Calculations on BaTiTe2H2 (Pmm2) with HSE06 yield a calculated electronic band gap of 0.7 eV.
Calculations on CdS (P63/mmc) (+1% uniaxial strain along [11-20]) with HSE06@PBE yield a calculated electronic band gap of 1.6 eV. Experiment gives unstrained CdS (P63mc) a band gap of 2.4 eV (bulk).
Calculations on the Ta-Zn compound TaZn2 (P63/mmc) ((0001) in-plane biaxial strain of +2%) with PET-MAD-S 1.6 (machine-learned potential) yield a mean atomic volume of 15 Å³ per atom.
Calculations on In2Al2GaSb5 (C2) with SCAN yield a calculated minimum direct energy gap of 0.587 eV.
Calculations on zinc blende ZnS with PET-MAD-S 1.6 (machine-learned potential) (remark: without LO-TO splitting) yield a highest-frequency Γ mode without LO–TO splitting of 277 1/cm. In the lab, ZnS (F-43m) shows a highest zone-centre phonon of 276.9 cm⁻¹ (inelastic neutron scattering at room temperature).
Calculations on the thallium magnesium zinc hydride Tl2MgZnH6 (Fm-3m) with mBJ yield an electron effective mass m* of 0.29 m_e.
Calculations on cubic SrZrO3 (Pm-3m) with rigid-ion Morse (force field) yield a lowest ω_opt(Γ) (< 0 if imaginary) of 93.06 1/cm.
Calculations on GaPSe4 (I-4) with PBE yield a harmonic average of the effective mass of holes over crystal directions of 0.745 m_e.
Calculations on the Li-Ni-Hg-Sn compound Li4NiHg2Sn (R3m) (+1.6% uniaxial strain parallel to [0001]) with r2SCAN yield a density of electronic states g(E) within roughly 0.2 eV on either side of the Fermi level of 0.327 states/eV per atom, a ΔE vs. the undeformed cell of 1.010 meV atom⁻¹ and a uniaxial stress (+ tensile, − compressive) of 1.274 GPa.
With PBE, we obtain for TiV2NbO8 (Cmmm) (-1.5% biaxial strain in the (001) plane) a calculated electronic band gap of 0.0 eV.
Calculations on the cadmium zinc gallium oxide CdZnGa4O8 (F-43m) (-2.4% uniaxial strain parallel to [110]) with PBEsol yield an electron effective mass m* of 0.22 m_e.
With PBEsol, we obtain for CdAs2 (I4122) (+2% biaxial strain in the (001) plane, other dimensions held) a ΔE vs. the undeformed cell of 4.721 meV atom⁻¹ and a direction-averaged in-plane stress σ_ip (positive for tension) of 1.638 GPa.
Calculations on Be2CaCS (P3m1) ((0001) in-plane biaxial strain of +1.2%) with SevenNet-l3i5 (machine-learned potential) yield a ΔE vs. the undeformed cell of 2.553 meV atom⁻¹ and a direction-averaged in-plane stress σ_ip (positive for tension) of 2.545 GPa.
Calculations on the indium gallium nitride InGaN2 (P3m1) with LDA yield a calculated minimum direct energy gap of 0.388 eV. Measurements on In0.5Ga0.5N (alloy, wurtzite, P63mc) find a band gap of 1.75 eV (film, 295 K, optical absorption).
With PBE, we obtain for α-MnAs a mean atomic volume of 16 Å³ per atom. As measured, MnAs (Pnma) has a volume of 16.73 Å³/atom (diffraction).
Calculations on SiGeO2S2 (Cmmm) with MACE-MPA-0 (machine-learned potential) yield a mean atomic volume of 14 Å³ per atom.
With PBEsol, we obtain for a 2D sheet of Bi4SeTe5 (uniaxial strain of +2.4% in the sheet plane, transverse to the shortest primitive vector) a ΔE vs. the undeformed cell of 3.011 meV atom⁻¹ and a uniaxial stress as force per unit width (positive for tension) of 1.276 N/m.
With SevenNet-l3i5 (machine-learned potential), we obtain for Sc5In2N7 (C2/m) a bulk elastic modulus of 187 GPa.
With SevenNet-0 (machine-learned potential), we obtain for Nb2OC (Imm2) a bulk elastic modulus of 254 GPa.
Calculations on murashkoite (FeP) with LDA yield a maximum local spin moment of 0.611 μB. When FeP (Pnma) is measured, the ordered moment is 0.46 μB (MnP-type orthorhombic, helimagnetic, for Fe, neutron diffraction).
Calculations on Mg3Cd3S5Se (P3m1) (on the lattice of Mg3Zn3S5Se) with HSE06@PBE yield a calculated electronic band gap of 2.3 eV.
With SevenNet-l3i5 (machine-learned potential), we obtain for In2GaAlO4 (P-3m1) a mean atomic volume of 13 Å³ per atom.
Calculations on a 2D sheet of tantalum sulfide TaS2 with WC yield a density of electronic states g(E) within roughly 0.2 eV on either side of the Fermi level of 0.737 states/eV per atom.
Calculations on a 2D sheet of MoWSe2Te2 with PBEsol (remark: doubtful) yield an electron affinity of 4.5 eV.